Calculated properties

With DFT (r2SCAN), we obtain for LaCo₄Al (Cmmm) a lattice constant a of 5.076 Å, a lattice constant b of 9.237 Å, a lattice constant c of 3.981 Å, a density of 7.146 g/cm³, a mean distance to the nearest neighbour of 2.519 Å and a mean distance from Al to its 8 nearest neighbours of 2.659 Å.
Calculations on wolframite nickel(II) tungstate (+1.5% biaxial strain in the (010) plane) with hybrid DFT (HSE06) (remark: not the ground state) yield a lattice constant a of 4.684 Å, a lattice constant b of 5.599 Å, a lattice constant c of 4.976 Å, a density of 7.801 g/cm³, a mean distance to the nearest neighbour of 1.876 Å and a shortest distance from Ni to its first shell of neighbours of 2.075 Å. As measured, NiWO4 (monoclinic wolframite, P2/c) has a = 4.599, b = 5.664 Å (300 K, powder XRD, on the paper's own axes).